formula & symmetry & system & method & remark & result & measured \\
\hline
CdZnS2 & P63mc & -1% biaxial strain in the (10-10) plane & DFT-LDA & - & hole conductivity effective mass (directional harmonic mean) 0.397 m_0; elastic strain energy 1.466 meV/atom; direction-averaged in-plane stress σ$_{ip}$ (positive for tension) -1.099 GPa & - \\
TiRu2Al & P4/mmm & - & DFT (PBE) & - & E$_{form}$ -0.74 eV/atom & - \\
fluorite titanium dioxide & Fm-3m, cubic & - & SevenNet-0 (machine-learned potential) & - & V/N 9.3 Å³/atom & TiO2 (P42/mnm): volume 10.39 Å³/atom (300 K, diffraction) \\
Zr3SiO8 & Pmm2 & - & DFT (PBEsol) & doubtful & hole conductivity effective mass (directional harmonic mean) 1.426 m_0 & - \\
intermetallic TiTaNbRu$_{9}$ & P4mm, tetragonal & on the lattice of TiTaNbCo9 & DFT (PBE) & - & avg. NN distance r$_{NN}$ 2.536 angstrom; mean bond length between the Ru site and its 12 nearest neighbours 2.554 angstrom & - \\
CrSeO4 & C2/c & - & DFT (PBEsol) & - & magnetization M 0.67 μB per atom & - \\
PtTe2 & P-3m1 & +2% biaxial strain in the (10-10) plane & r²SCAN+rVV10 & doubtful & mean carrier speed at the Fermi energy 5.359 10⁵ m/s & - \\
YGaN2 & P3m1 & +1.2% biaxial strain in the (0001) plane & DFT (PBE) & - & direction-averaged in-plane stress σ$_{ip}$ (positive for tension) 1.693 GPa & - \\
intermetallic Mn$_{2}$PdNi$_{5}$ & Pmmm, orthorhombic & - & DFT (PBE) & - & mean density of states in a window of roughly ±0.2 eV centred on E$_{F}$ 0.957 states/eV per atom; spin polarization near E$_{F}$ 3.80 %; largest atomic spin magnetic moment 3.197 Bohr magnetons & - \\
CHfNSi & Cm, monoclinic & - & rev-vdW-DF2 & doubtful & mean density of states in a window of roughly ±0.2 eV centred on E$_{F}$ 0.118 states/eV per atom & - \\
AsLi$_{2}$O$_{12}$SbSr$_{6}$ & R-3, rhombohedral & +1.6% biaxial strain in the (11-20) plane & DFT (PBEsol) & - & V/N 13.7 Å³/atom & - \\
VSnS$_{4}$ (vanadium tin sulfide) & P2/m, monoclinic & +1.5% biaxial strain in the (100) plane & PBE+D3(BJ) & not the ground state & magnetization M 0.00 μB per atom & - \\
HfNiSi$_{4}$ (hafnium nickel silicide) & P2/c, monoclinic & at 12 GPa & DFT (PBE) & - & mean density of states in a window of roughly ±0.4 eV centred on E$_{F}$ 0.370 states/eV per atom & - \\
Mo$_{3}$S$_{4}$Se$_{4}$Sn & Pmm2, orthorhombic & - & GFN1-xTB (tight binding) & doubtful: it relaxed to a cell whose proportions differ from the given one's by over 8%; without LO-TO splitting & highest Γ-point phonon frequency 362 cm^-1 & - \\
HfZrTi$_{2}$O$_{8}$ (hafnium zirconium titanium oxide) & Pm, monoclinic & +1.6% biaxial strain in the (001) plane & DFT (PBEsol) & - & computed band-gap energy 3.19 eV & - \\
intermetallic In$_{3}$Al & P-6m2, hexagonal & - & DFT (PBE) & - & lattice constant a 3.283 angstrom; length of lattice vector c 10.64 angstrom; ρ$_{calc}$ 6.211 g/cm³; avg. NN distance r$_{NN}$ 3.138 angstrom & - \\